Calculated properties

Crystal; Space group; Case; Functional; Remark; Result; measured
MgZnO₂; P4̄m2, tetragonal; under biaxial strain of -1.6% in the (100) plane; PBE; -; me* 0.26 m₀; -
antifluorite Li2Te; Fm-3m; -; GW (G0W0@PBE); -; calculated lowest direct band-gap energy E_dir 4.641 eV; -
antiperovskite Ca₃NSb; -; ε_[001] = +0.8%, uniaxial; TASK; -; directionally averaged hole effective mass (harmonic mean) 0.271 m₀; -
AlB2-type yttrium diboride; P6/mmm, hexagonal; -; r2SCAN; -; frequency of the lowest Γ-point optical mode (negative values denote imaginary frequencies) 351.5 cm-1; -
IrCuAl₂; P6̄m2, hexagonal; -; PBEsol; -; volume per atom 13.8 A^3/atom; -
KLaTe₂; R3̄m, rhombohedral; -; PET-OMAD-S (machine-learned potential); -; "polycrystalline shear modulus in the Voigt-Reuss-Hill approximation 10.70 GPa; Young's modulus E in the Hill approximation 28.10 GPa; C11 40.44 GPa; C12 18.46 GPa; C13 18.05 GPa; C33 36.32 GPa"; -
ceria (CeO₂); -; under biaxial strain of -1.5% in the (001) plane; MS2; doubtful; directionally averaged hole effective mass (harmonic mean) 1.381 m₀; -
tetragonal SiS2; I-42d; -4.5% biaxial strain in the (001) plane; HSE06@PBE; -; calculated lowest direct band-gap energy E_dir 3.841 eV; -
CdO; Fm-3m; +1.5% biaxial strain in the (111) plane, other dimensions held; SevenNet-0 (machine-learned potential); without LO-TO splitting; top zone-centre optical mode 216 cm-1; unstrained CdO (rocksalt, Fm-3m): highest zone-centre phonon 262 cm⁻¹ (infrared measurements)
IrRh; P4/mmm, tetragonal; -; BLYP; -; volume per atom 15.0 A^3/atom; -
In4SbAs3; P-43m; -; LDA; doubtful: it includes the strain energy of another functional's geometry; formation energy from the elements -0.18 eV atom⁻¹; -
AlBNP; P3m1; +2.4% biaxial strain in the (0001) plane; PBE; -; "strain-induced change in total energy 16.40 meV atom⁻¹; mean in-plane normal stress in the tension-positive convention 9.094 GPa"; -
beta-brass (CuZn); -; (111)-plane biaxial strain: +2%, cell clamped out of plane; r2SCAN; -; "basal-plane ρλ 7.246 10⁻¹⁶ Ω m²; (ρλ)_c 7.185 10⁻¹⁶ Ω m²; strain-induced change in total energy 9.408 meV atom⁻¹; mean in-plane normal stress in the tension-positive convention 5.803 GPa"; -
ε-hafnium dihydride; -; under biaxial strain of -1.6% in the (001) plane; PBEsol; -; strain perpendicular to the (001) plane 2.372 %; -
Al3AsSb2; P3m1; -1.5% uniaxial strain along [0001]; LAK; -; me* 0.15 m₀; -
rock-salt scandium monosulfide; -; under biaxial strain of +3% in the (111) plane; PBEsol; without LO-TO splitting; top zone-centre optical mode 308 cm-1; -
AlB2-type MgB2; P6/mmm; -; PET-MAD-S 1.6 (machine-learned potential); without LO-TO splitting; top zone-centre optical mode 603 cm-1; -
wurtzite BP; P63mc; -; vdW-DF-cx; -; volume per atom 11.9 A^3/atom; BP (F-43m): volume 11.77 Å³/atom (diffraction)
Hf2ZrC3; P-3m1; on the lattice of Hf2TiC3; PBE; -; DOS within ~0.2 eV of EF 0.138 states/eV per atom; -
TiRu₂Ta; P4/mmm, tetragonal; -; PBEsol; -; electron-phonon resistivity at 300 K 37.2 μΩ·cm; -
AlB₂N₃; I4̄m2, tetragonal; under biaxial strain of -1% in the (100) plane; LDA; -; me* 0.43 m₀; -
C15 CaIr₂; Fd3̄m, cubic; -; LDA; -; DOS within ~0.2 eV of EF 0.916 states/eV per atom; -
rutile-type iridium oxide; -; (001)-plane biaxial strain: +2.4%, cell clamped out of plane; SevenNet-0 (machine-learned potential); -; "strain-induced change in total energy 18.64 meV atom⁻¹; mean in-plane normal stress in the tension-positive convention 11.01 GPa"; -
zinc-blende ZnSe; F4̄3m, cubic; under 2 GPa; PBE; -; "VRH Poisson's ratio 0.317; longitudinal sound velocity vl (polycrystalline) 4.401 km s⁻¹; polycrystalline shear wave velocity 2.279 km s⁻¹; θD from the mean sound velocity 267.6 K"; "ZnSe (F-43m) at ambient pressure: longitudinal speed of sound 4.37 km/s, transverse speed of sound 2.46 km/s, Debye temperature 271 K (calorimetric, extrapolated to 0 K); ZnSe (zinc blende, F-43m) at ambient pressure: Poisson's ratio 0.28"